Calculations on BaInI2F [P4/nmm, no. 129] with optB86b-vdW yield a density of 5.31 g/cm³ and an energy above competing phases of 27 meV/atom.
With r2SCAN, we obtain for Hf2Bi2N [P-3m1, no. 164] a shear modulus of 23 GPa and a Young's modulus of 60 GPa.
Calculations on Mn2CrSbO6 [P-1, no. 2] with r²SCAN+U yield an energy of formation of -2.02 eV per atom.
Calculations on ZrOSe [P4/nmm, no. 129] with r2SCAN yield a calculated band gap of 1.01 eV.
Calculations on PrOsSi [P4/nmm, no. 129] (face: (0 0 1)) with r2SCAN yield a mean surface energy of the equilibrium shape of 1.04 J/m², a share of the equilibrium shape on its main form of face of 55 %, a flatness of the equilibrium shape of 3.04, an elongation of the equilibrium shape of 1, a formation energy of a 5 nm particle of -0.455 eV per atom and a share of the equilibrium shape on {001} of 55 %.
With HSE06, we obtain for Hg2In4Sn2SeS11 [C2/m, no. 12] a calculated band gap of 1.62 eV.
Calculations on SmCuO2 [R-3m] with r2SCAN yield a shear modulus of 31 GPa and a Young's modulus of 86 GPa.
With r2SCAN, we obtain for Ra2InTaO6 [Fm-3m] a volume of 14.8 Å³ per atom.
With r2SCAN, we obtain for a H_i center in Re2Al2GeSi [P4mm, no. 99] a change of the cell's net moment with one H atom added of 0.00 μB.
With r²SCAN+rVV10, we obtain for Sr2AlSbO6 [Fm-3m, no. 225] an energy of formation of -2.87 eV per atom.
Calculations on Sn3As2Te2S4 [R-3m, no. 166] with G0W0@r²SCAN (with r²SCAN's spin-orbit coupling added) yield a calculated least direct gap by G0W0 with spin-orbit coupling of 0.21 eV and a calculated excess of the least direct gap over the band gap by G0W0 with spin-orbit coupling of 0.04 eV.
Calculations on InNbO3 [R3m] with HSE06 yield a calculated band gap of 1.15 eV.
Calculations on LaCu2AlS4 [P3_121, no. 152] with the study of doping limits (r²SCAN+rVV10, against HSE06's band edges) yield a p-type doping limit above the valence-band top of -0.07 eV and a n-type doping limit below the conduction-band bottom of 0.75 eV.
With r2SCAN, we obtain for RbZr2O2N [P6_3/mmc, no. 194] an energy of formation of -2.41 eV per atom.
Calculations on wurtzite ZnS [P6_3mc, no. 186] with r2SCAN yield a volume of 19.6 Å³ per atom. When it is measured, the volume is 19.81 Å³/atom (diffraction).
With r2SCAN, we obtain for the (100) surface of Nb4Rh17Te4 [C222] an adsorption energy of whole H2O in r2SCAN of -0.30 eV.
Calculations on LiScTi2O6 [R3, no. 146] with HSE06 yield a calculated band gap of 5.22 eV.
With r2SCAN, we obtain for BaLaZr3Ru2SnS [P4/nmm] an energy of formation of -1.06 eV per atom.
With r2SCAN, we obtain for a (010) slab of YZrPt2 [Amm2, no. 38] a work function of 3.57 eV.
Calculations on a (112) slab of Mn2FeAl [Imm2, no. 44] with r2SCAN yield a surface energy of 1.93 J/m².
With r²SCAN+rVV10, we obtain for Rb2Te3 [Cmc2_1, no. 36] a shear modulus of 10 GPa and a Young's modulus of 24 GPa.
With r²SCAN+rVV10, we obtain for BaGa [Cmcm] (remark: the magnetic order is undecided) a largest atomic moment of 0.09 μB, a magnetisation of 0.07 T, a size of the spin polarisation at Fermi level of 11 % and a lead of parallel spins over the best other order of 2.7 meV per magnetic atom.
Calculations on Pb3TiO6 [R3] with HSE06 yield a net moment of 0.00 μB per atom.
Calculations on Ba2PbTeO6 [C2/m] with r²SCAN+rVV10 yield a bulk modulus of 114 GPa.
With r²SCAN+rVV10, we obtain for the (110) surface of AsPO5 [C2/c] a surface energy of 0.98 J/m².
Calculations on a (110) slab of SnGe7 [P-43m, no. 215] with r2SCAN yield a surface energy of 1.05 J/m².
Calculations on a (10-13) slab of RhPt5 [P-3m1, no. 164] with r2SCAN yield a surface energy of 1.83 J/m².
With r²SCAN+rVV10, we obtain for K2Mo6Se3S3 [P-3, no. 147] an energy of formation of -0.88 eV per atom.
Calculations on PbCu16Be7Ge7SiTe32 [P1] with HSEsol yield a volume of 25.3 Å³ per atom.
Calculations on Li8MgNi [P4mm, no. 99] with r2SCAN (remark: the magnetic order is undecided) yield a largest atomic moment of 0.31 μB, a magnetisation of 0.01 T, a size of the spin polarisation at Fermi level of 3 % and a lead of parallel spins over the best other order of 1 meV per magnetic atom.
With r2SCAN, we obtain for a (010) slab of Na2Yb9Sn3O4 [Cmmm, no. 65] an adsorption energy of whole NH3 in r2SCAN of -0.90 eV.
Calculations on Heusler MgNi2In with r2SCAN yield an energy of formation of -0.18 eV per atom.